Calculated properties

Within PBEsol, tetragonal HfNbCN (P4/mmm, tetragonal) (+0.5% biaxial strain in the (001) plane) (remark: without LO-TO splitting) is found to have a highest zone-center phonon of 606 cm-1.

Within r2SCAN, MgHg2STe2 (P3m1) is found to have a shear modulus (Hill average) of 13.19 GPa, a Young's modulus (Hill average) of 35.92 GPa, an elastic constant C11 of 64.43 GPa, an elastic constant C12 of 33.94 GPa, an elastic constant C13 of 29.91 GPa and an elastic constant C33 of 72.01 GPa.

Within PET-OMAD-S (machine-learned potential), La2Pt3Pd3 (P-4m2) is found to have a formation energy of -0.69 eV/atom.

cubic LiBr (Fm3̄m, cubic) (on the lattice of LiCl) was studied in PBE, where its shear modulus (Hill average) equals 33.92 GPa, its Young's modulus (Hill average) equals 85.32 GPa, its Poisson's ratio (Hill average) equals 0.258, its longitudinal speed of sound in a polycrystal equals 4.991 km/s and its transverse speed of sound in a polycrystal equals 2.852 km/s. In the lab, unstrained LiBr (NaCl structure, Fm-3m) shows a Young's modulus of 37.67 GPa (polycrystal, 298 K, Voigt-Reuss-Hill average of single-crystal constants, from single-crystal elastic constants) and a transverse speed of sound of 2.072 km/s (polycrystal, derived from elastic constants and density, VRH average). In the lab, unstrained LiBr (rock salt, Fm-3m) shows a shear modulus of 14.7 GPa (300 K, Hill average of single-crystal elastic constants, ultrasonic pulse), a Poisson's ratio of 0.259 (300 K, Hill average of single-crystal elastic constants, ultrasonic pulse) and a longitudinal speed of sound of 3.613 km/s (300 K, Hill average of single-crystal elastic constants, ultrasonic pulse).

Within PET-OMat-S (machine-learned potential), monoclinic Co₄NiIrCu₂ (P2/m, monoclinic) is found to have a volume of 11.7 Å³/atom.

RuMoN2 (P4/mmm) was studied in MACE-MPA-0 (machine-learned potential), where its volume equals 10.0 Å³/atom.

monoclinic Ta₃W₂C₅ (C2/m, monoclinic) (-3% biaxial strain in the (001) plane) was studied in PBEsol, where its theoretical band gap equals 0.00 eV.

monoclinic Au₂ZnSnSe₄ (C2, monoclinic) was studied in PBEsol, where its theoretical band gap equals 0.00 eV.

HfZr2TiSi4 (Pmm2) (at 4 GPa) was studied in LDA, where its volume equals 16.0 Å³/atom.

Within PBEsol, rhombohedral BaCO₃ (R3m, rhombohedral) is found to have a density of 4.386 g/cm³, a mean distance to the nearest neighbour of 1.583 Å, a lattice constant a of 5.335 Å, a lattice constant c of 9.093 Å and a shortest distance from Ba to another atom of 2.725 Å. Experiment gives BaCO3 (Pnma) a density of 4.3 g/cm³ (288 K).

Within SevenNet-0 (machine-learned potential), tetragonal Nb₂TiN₃ (I4/mmm, tetragonal) is found to have a formation energy of -1.22 eV/atom.

Within LDA, NaLaTi2O6 (Pmm2) (at 5 GPa) is found to have a lattice constant a of 3.788 Å, a lattice constant b of 7.682 Å, a lattice constant c of 3.788 Å, a density of 5.328 g/cm³, a mean distance to the nearest neighbour of 2.044 Å and a shortest distance from O to its first shell of neighbours of 1.848 Å.

Within HSE06@PBE, trigonal In₃GaTe₄ (P3m1, trigonal) (-3% biaxial strain in the (0001) plane, other dimensions held) is found to have a theoretical smallest direct gap of 1.284 eV.

tetragonal CuInSi (I4mm, tetragonal) was studied in PET-OMat-S (machine-learned potential) (remark: doubtful: it includes the strain energy of another functional's geometry), where its formation energy equals 0.26 eV/atom.

Within r2SCAN+D3(BJ), hexagonal CdS is found to have a volume of 25.0 Å³/atom. When it is measured, the volume is 25.12 Å³/atom (diffraction).

Within HSE06@PBE, zinc-blende AlP (F-43m) (at 1.5 GPa) is found to have a theoretical band gap of 2.29 eV. As measured, AlP (F-43m) at ambient pressure has a band gap of 2.5 eV (300 K).

Within PET-MAD-S 1.6 (machine-learned potential), triclinic SbTiNbO₆ (P1̄, triclinic) (-1% biaxial strain in the (001) plane) is found to have an energy relative to the unstrained cell of 1.714 meV/atom and a mean in-plane stress, positive in tension of -2.243 GPa.

Within MACE-MPA-0 (machine-learned potential), ScGe2TaO6 (Fm-3m) (at 4.5 GPa) is found to have a volume of 12.9 Å³/atom.

Within PBEsol, rhombohedral AgNbS₃ (R3, rhombohedral) (R3 order with 50% unlike pairs) is found to have an energy relative to the R3c order of -44.91 meV/atom.

monoclinic In₇GaAs₆Sb₂ (Pm, monoclinic) was studied in PBE+D3(BJ) (remark: doubtful: it includes the strain energy of another functional's geometry), where its formation energy equals -0.15 eV/atom.

Ba6GeN2Te (P-6m2) (+0.5% biaxial strain in the (0001) plane) was studied in PBE (remark: doubtful: the k-points may have missed a band edge, or a crossing of bands), where its theoretical band gap equals 0.21 eV.

HfWC2 (P4/mmm) was studied in PW91, where its formation energy equals -0.42 eV/atom.

Within PBEsol, monoclinic Ga₂AlN₃ (Cm, monoclinic) (+1.5% uniaxial strain along [100]) is found to have a longest distance from Ga to its first shell of neighbours of 1.976 Å and a mean transverse strain of -0.373 %.

Within CHGNet 0.3.0+D3(BJ) (machine-learned potential), monoclinic LiNbO₃ (C2/m, monoclinic) (+0.5% uniaxial strain along [010]) is found to have an energy relative to the unstrained cell of 0.124 meV/atom and a uniaxial stress, positive in tension of 0.425 GPa.